1. cassiterite (stannic oxide): GW (G₀W₀@PBE) theoretical electronic band gap 2.40 eV [experimental value: band gap 3.5 eV (rutile)]
2. ordered Ge1.5Si1.5N4 [Pm]: HSE06@PBE theoretical electronic band gap 4.60 eV
3. boron phosphide (BP) [P-6m2]: HSE06@PBE (remark: doubtful: the k-points may have missed a band edge, or a crossing of bands) theoretical electronic band gap 1.06 eV [experimental value: BP (F-43m): band gap 2.0 eV (300 K)]
4. tungsten triselenide (WSe3) [P-421m], +1.6% biaxial strain in the (001) plane, other dimensions held: DFT-HSE06 theoretical electronic band gap 0.80 eV
5. cobalt monoboride (CoB) [Pnma], -2.4% uniaxial strain along [010]: DFT-PBE theoretical electronic band gap 0.00 eV [experimental value: unstrained CoB (Pnma): band gap 0 eV (a metal, no gap)]
6. Mg2AgGe [F-43m]: PBE+D3 theoretical electronic band gap 0.00 eV
7. WNb3S8 [P-6m2]: GFN1-xTB (tight binding) theoretical electronic band gap 0.00 eV
8. MgGaInO4 [R3m]: HSEsol theoretical electronic band gap 3.37 eV